{"formula": "rhombohedral tungsten disulfide", "experiment": "WS2 (single-layer 2H, P63/mmc): hole mass 0.45 m_e (monolayer, doped, 85 K, ARPES)", "xc": "PBEsol+D3(BJ)-ATM+SOC", "hole mass (harmonic mean over directions) [m_e]": 0.552}
{"formula": "Bi2 Li9 Sb1", "sg": "Immm", "xc": "DFT-PBEsol", "longitudinal speed of sound in a polycrystal [km/s]": 3.705, "transverse speed of sound in a polycrystal [km/s]": 2.293, "elastic Debye temperature [K]": 287.7}
{"formula": "Al3 As2 P1", "sg": "I-4m2", "case": "neutral antisite P on the Al sublattice (next to 4 As), 30-atom cell, from the pure elements", "xc": "MACE-MPA-0 (machine-learned potential)", "formation energy [eV]": 2.09}
{"formula": "Bi2 Te4 Zn1", "sg": "R-3m", "case": "isolated sheet, 2 layers", "xc": "PW91", "electron affinity [eV]": 4.47}
{"formula": "In5P4As", "sg": "Cm", "case": "neutral In vacancy (site 4 of 5), 30-atom cell, from the pure elements", "xc": "SevenNet-l3i5+D3(BJ) (machine-learned potential)", "formation energy [eV]": 2.92}
{"formula": "Ag1 Se1 Sn1 Te1 (11-20) surface", "sg": "R3m", "case": "4.2 Å film", "xc": "DFT-PBE", "density of states within about 0.2 eV of the Fermi level [states/eV per atom]": 0.601}
{"formula": "Hf3ZrO8", "sg": "I-42m", "xc": "DFT-PBE", "density [g/cm³]": 9.238, "lattice constant a [Å]": 5.087, "lattice constant c [Å]": 10.48, "mean distance from Zr to its 4 nearest neighbours [Å]": 2.080, "mean distance from Hf to its 4 nearest neighbours [Å]": 2.063}
{"formula": "Cr1 N3 Ti2 (110) surface", "sg": "I4/mmm", "case": "4.2 Å film", "xc": "PET-OMat-S (machine-learned potential)", "surface energy [J/m²]": 1.06}
{"formula": "Mg2 O3 Zn1", "sg": "P2/m", "xc": "DFT (r2SCAN)", "lattice constant a [Å]": 5.175, "lattice constant b [Å]": 2.991, "lattice constant c [Å]": 7.320}
{"formula": "TiMoTe4", "sg": "P-6m2", "xc": "rev-vdW-DF2", "lattice constant a [Å]": 3.638, "lattice constant c [Å]": 13.76}
{"formula": "In1 Sb1 Se3", "sg": "R3m", "xc": "PBE+D3(BJ)", "shear modulus (Hill average) [GPa]": 17.50, "Young's modulus (Hill average) [GPa]": 45.63, "elastic constant C11 [GPa]": 84.35, "elastic constant C12 [GPa]": 36.03, "elastic constant C13 [GPa]": 23.49}
{"formula": "antimony trisulfide (Sb2S3)", "sg": "C2/m", "case": "isolated sheet, 2 layers", "xc": "PBE+D3(BJ)", "mean distance to the nearest neighbour [Å]": 2.508, "height between the outermost atoms [Å]": 15.62, "mean spacing of the layers [Å]": 9.008}
{"formula": "sodium iron arsenide (NaFeAs)", "case": "(100) thin film, about 8 Å thick (on the ordered crystal's own axes), with Sn for the outermost As", "xc": "DFT-PBE", "net magnetic moment [μB per atom]": 0.60}
{"formula": "Cd1 Sb4 Zn1 (110) surface", "sg": "F222", "case": "9.2 Å film", "xc": "DFT-PBE", "mean distance to the nearest neighbour [Å]": 2.769, "distance between the film's outermost nuclei [Å]": 9.036, "shortest distance between two atoms [Å]": 2.620}
{"formula": "HfZrSe4", "sg": "P21/m", "case": "sheet, 1 layer", "xc": "PBE+D3(BJ)", "ionization potential [eV]": 5.49}
{"formula": "HfZrGeSnO8", "sg": "I-4", "case": "neutral H interstitial, 24-atom cell", "xc": "rev-vdW-DF2", "net spin moment of the cell [μB]": 1, "largest spin moment on one atom [μB]": 0.291}
{"formula": "CoNiGe2", "sg": "Pmc21", "case": "(010) surface, 11.9 Å film", "xc": "DFT-PBE", "density of states within about 0.2 eV of the Fermi level [states/eV per atom]": 0.395}
{"formula": "GeSiO4", "sg": "P21/c", "case": "Cr substituting for Ge, 1 in 8", "xc": "DFT-PBE", "substitution energy [eV]": -0.65}
{"formula": "Sb2 Se1 Te2", "case": "Br dopant on a Se site in a sheet, under +0.75% of biaxial strain in its plane, 25% Br", "xc": "hybrid DFT (HSE06)", "calculated widest gap near the Fermi level [eV]": 0.993, "calculated gap between filled and empty levels [eV]": 0.000}
{"formula": "Al2 Cu1", "sg": "P-3m1", "xc": "DFT-PBE", "density of states within about 0.2 eV of the Fermi level [states/eV per atom]": 0.248, "mean Fermi velocity [10⁵ m/s]": 10.10}
{"formula": "Al1 In1 N2 (100) surface", "sg": "Pmn21", "case": "9.9 Å film", "xc": "DFT (LDA)", "remark": "doubtful: it includes the strain energy of another functional's geometry", "surface energy [J/m²]": 1.70}
{"formula": "Sc3InAlN5", "sg": "I4mm", "case": "(110) surface, 6.7 Å film", "xc": "DFT (LDA)", "ionization potential [eV]": 4.22}
{"formula": "Ge2 Hf1 O8 Sn1", "sg": "Cmm2", "case": "neutral antisite Hf on the Ge sublattice (site 2 of 2), 24-atom cell, from the pure elements", "xc": "DFT (LDA)", "remark": "doubtful: it includes the strain energy of another functional's geometry", "formation energy [eV]": -5.54}
{"formula": "As1 In2 P1 (001) surface", "sg": "P213", "case": "3.7 Å film", "xc": "DFT-PBE", "ionization potential [eV]": 5.41}